formula & symmetry & method & formation energy [eV atom⁻¹] & expt. \\
\hline
ilmenite FeTiO3 & R-3 & RPBE & -2.1 & formation enthalpy -1231.9 kJ/mol, or -2.5537 eV/atom (ilmenite, 298.15 K) \\
ZrIrSn intermetallic & P-62c & vdW-DF3-opt2 & -0.8 & - \\
almandine (Al2Fe3Si3O12) & - & B3LYP & -2.7 & formation enthalpy -5263.6 kJ/mol (almandine, 298.15 K) \\
SbSeI & Pnma & GGA-PBEsol & -0.3 & formation enthalpy -77.31 kJ/mol (powder, 298 K, electromotive force) \\